formula  space group  system  experiment  functional  remark  result
B₂Ga₃N₅  I4̄m2  +1.5% shear strain between [001] and [110]  -  PBE0  -  computed smallest direct gap 5.047 eV
AlGaO₆Rb₆  Cm  -3.6% biaxial strain in the (001) plane, other dimensions held  -  DFT (PBE)  -  strain energy Es 14.70 meV per atom; mean in-plane stress σ∥ (positive = tensile) -3.254 GPa
AlGa₃InP₅  R3m  +0.75% biaxial strain in the (0001) plane  -  DFT (r2SCAN)  -  electron effective mass m* 0.19 m0
orthorhombic tridymite (silicon(IV) oxide)  C222₁  +0.75% uniaxial strain along [100]  SiO2 (P3221): optical gap 8.5 eV (the onset of absorption, not the exciton's peak, at 80 K, by optical absorption, on a single crystal)  HSE06@PBE  -  computed band gap 7.32 eV
CCaNa₄S  P6̄m2  +3% shear strain between [11-20] and [0001]  -  PBEsol+D3  doubtful  DOS near EF (about ±0.2 eV) 0.123 states/eV per atom
B2 TiCu  Pm-3m  -  -  DFT (PBE)  -  DOS near EF (about ±0.2 eV) 0.778 states/eV per atom; mean magnitude of the group velocity on the Fermi surface 3.088 10⁵ m/s; spin polarisation in the vicinity of the Fermi level -2.83 %; maximum site-projected spin moment 0.497 Bohr magnetons
manganese nickel nitride  P4/mmm  +1% uniaxial strain along [110]  -  rev-vdW-DF2  -  magnetic moment per atom 0.92 μ_B/atom
copper scandium oxide  P4/mmm  -  -  SCAN  -  DOS near EF (about ±0.2 eV) 0.293 states/eV per atom; mean magnitude of the group velocity on the Fermi surface 5.295 10⁵ m/s
PbSiC2  P3m1  -3% biaxial strain in the (0001) plane  -  HSE06@PBE  -  computed smallest direct gap 1.091 eV
O₆Pb₂SnTi  P4mm  -  -  RPBE  -  electron effective mass m* 0.79 m0
AlIn₄Sb₅  R3m  -  -  r2SCAN+D3(BJ)  -  electron effective mass m* 0.03 m0
barium magnesium niobium oxide  P3̄m1  -3.6% uniaxial strain along [0001], other dimensions held  -  DFT (r2SCAN)  -  mean nearest-neighbor separation 2.139 angstrom; distance from niobium to the closest atom in its first coordination shell 1.915 angstrom; maximum first-shell bond length around niobium 2.075 angstrom
Nb2SiS  Imm2  -  -  DFT (PBEsol)  -  enthalpy of formation -0.83 eV atom⁻¹
niobium stannide  Pm3̄m  at 1.5 GPa  Nb3Sn (Cr3Si type, Pm-3n) at ambient pressure: density 8.95 g/cm³  DFT (r2SCAN)  -  a-axis lattice constant 4.199 angstrom; crystallographic density Dx 8.912 g cm⁻³; mean nearest-neighbor separation 2.969 angstrom; distance from niobium to the closest atom in its first coordination shell 2.969 angstrom; maximum first-shell bond length around niobium 2.969 angstrom; (V − V0)/V0 -0.880 %
CdCuF₄  P4/mmm  -  CdCuF4 (I4/mcm): volume 12.21 Å³/atom (293 K, diffraction)  MACE-MPA-0 (machine-learned potential)  not the ground state  atomic volume 12.3 Å^3/atom
Cd2Hg2S3Se  Pmm2  -  -  Stillinger-Weber (force field)  without LO-TO splitting  maximum zone-center phonon frequency (no LO-TO splitting) 372 cm⁻¹
Cd₃Pd  Pm3̄m  -  -  DFT (PBEsol)  -  atomic volume 18.0 Å^3/atom
HfNi5  F-43m  +1.5% shear strain between [110] and [001]  -  DFT (PBE)  doubtful: the k-mesh, or the interpolation on it, may be too coarse  DOS near EF (about ±0.2 eV) 1.091 states/eV per atom
Si₄TiW₂Zr  Pmm2  -  -  DFT (LDA)  -  a-axis lattice constant 2.975 angstrom; b-axis length 7.957 angstrom; unit-cell parameter c 5.127 angstrom; crystallographic density Dx 8.471 g cm⁻³; mean nearest-neighbor separation 2.572 angstrom
GeWZr  P3m1  -  -  PW91  -  DOS near EF (about ±0.2 eV) 0.540 states/eV per atom; mean magnitude of the group velocity on the Fermi surface 3.624 10⁵ m/s
Nb₃O₉Pb₂Sn  P3̄m1  +1.6% biaxial strain in the (0001) plane  -  r2SCAN+SOC  -  computed band gap 0.00 eV
N₂NbV  P3m1  +2% uniaxial strain along [1-100]  -  DFT (PBE)  doubtful: the average over energy may be far from the value at the Fermi level itself, and can even change the other way  DOS near EF (about ±0.2 eV) 0.575 states/eV per atom
BaMg₂  P6₃/mmc  -  volume 34.16 Å³/atom (diffraction)  MACE-MPA-0 (machine-learned potential)  -  atomic volume 33.7 Å^3/atom
WVO4  Cmmm  +2% biaxial strain in the (001) plane, other dimensions held  -  DFT (PBEsol)  -  DOS near EF (about ±0.2 eV) 0.560 states/eV per atom
HfO₄V  I4̄m2  started as I-4m2  -  CHGNet 0.3.0 (machine-learned potential)  -  atomic volume 12.9 Å^3/atom
Al₂As₃Ga  Cc  -  -  PBE+D3(BJ)  -  hole effective mass (harmonic mean over directions) 0.190 m0
GaIn₃SSe₃  -  nanosheet, +1.5% biaxial strain in its plane  -  DFT (PBEsol)  -  strain energy Es 3.414 meV per atom; mean in-plane stress (σxx + σyy)/2 (negative in compression) 1.078 N/m
lead titanium oxide  P4mm  -  -  DFT (LDA)  -  lowest zone-centre optic mode frequency (negative when imaginary) 73.54 cm⁻¹
AsCa₃Sb  Pm3̄m  +2.4% uniaxial strain along [110]  -  PBE+D3(BJ)  -  strain energy Es 2.829 meV per atom; uniaxial stress σ (positive in tension) 1.207 GPa
ZnGeO2  Cmc21  -  -  DFT (PBE)  -  electron effective mass m* 0.35 m0
ReW  Pm3̄m  -  -  DFT (LDA)  -  atomic volume 15.0 Å^3/atom
Ca₂H₃NO₆  P6̄2m  -  -  r2SCAN+D3(BJ)-ATM  -  ε(0) 9.2